Computed values

As4S3Se2 (P21/m, No. 11) by r²SCAN+rVV10 => total magnetic moment per atom 0.00 μB/atom
lithium silver chromium fluoride (LiAgCrF6) (P312, No. 149) by HSE06 => maximum local magnetic moment 1.63 Bohr magnetons, magnetization 0.00 T, lowest energy among non-FM spin configurations, referenced to FM -8 meV per magnetic atom
Br6Cs2NaSb (Fm-3m, No. 225) by r2SCAN => mean atomic volume 36.8 A^3/atom
SrIn2Po4 (Cccm) by r2SCAN => mean atomic volume 39.3 A^3/atom
LaMnN3Si (C2/m, No. 12) by r2SCAN => computed direct gap E_g^dir 1.33 eV
Lu3AgSiS7 (P63) by r²SCANh => formation energy from the elements -1.64 eV/atom
reidite (O4SiZr) (I41/a, No. 88) by PBE0 => formation energy from the elements -3.22 eV/atom; vs experiment: O4SiZr (zircon, I41/amd): formation enthalpy = -2031.5 kJ/mol (298 K)
K2Cu2GeS4 (I222) by HSE06 => computed direct gap E_g^dir 2.32 eV, density ρ 3.30 g/cc, formation energy ΔE_cp relative to the most competing phases 38 meV atom⁻¹
Fe4Co3Ge (Im-3m) by r2SCAN => mean atomic volume 11.8 A^3/atom
Cd(OH)Cl·4H2O (P1, No. 1) by r²SCAN+rVV10 => mean atomic volume 9.7 A^3/atom
L12 TiZn3 (Pm-3m, No. 221) by PBE => mean atomic volume 15.1 A^3/atom; vs experiment: volume = 15.20 Å³/atom (diffraction)
lutetium iridium antimonide (Lu5IrSb3) (P63/mcm, No. 193) by r2SCAN (remark: the magnetic order is undecided) => maximum local magnetic moment 0.16 Bohr magnetons, magnetization 0.00 T, unsigned degree of spin polarisation at E_F 0.0 %, lowest energy among non-FM spin configurations, referenced to FM -2 meV per magnetic atom
Ce2Co3Ga intermetallic (R-3m, No. 166) by PBE => B_0 121 GPa
BaCu2SiP3 (P42/mmc) by r2SCAN => formation energy from the elements -0.55 eV/atom
MnF4 (I41/a) by r2SCAN => mean atomic volume 12.0 A^3/atom
F6MgSi (R-3, No. 148) by HSE06 => computed VBM–CBM gap 10.11 eV
lutetium cadmium tantalum oxide (LuCd2TaO6) (R3, No. 146) by r²SCANh => computed direct gap E_g^dir 4.46 eV, density ρ 8.60 g/cc
lanthanum nickel hydride (LaNi2H7) (Amm2, No. 38) by r2SCAN => formation energy from the elements -0.33 eV/atom
manganese cobalt nickel germanide (Mn2Co3NiGe2) (Pn-3m, No. 224) by r2SCAN => formation energy from the elements -0.29 eV/atom
hexagonal Mg2Ni (P6222) by r2SCAN => formation energy from the elements -0.12 eV/atom; vs experiment: formation enthalpy = -36.3 kJ/mol (calorimetry)
ClCsSrTe (P4/nmm, No. 129) by HSE06 => computed VBM–CBM gap 2.84 eV
SrCdHf2O6 (Pmc21) by r2SCAN => computed VBM–CBM gap 3.61 eV
bismuth chromium oxide (BiCrO4) (I41/a, No. 88), bands: r2scan by r2SCAN => frontier d-band width W 1.26 eV, dominant hopping parameter t for the frontier d bands 0.072 eV, effective lattice dimensionality set by the strong intersite hopping amplitudes 3, variation in orbital energy among the frontier d orbitals 0.17 eV
Fe2VO4F2 (P21) by r²SCAN+U => computed direct gap E_g^dir 1.15 eV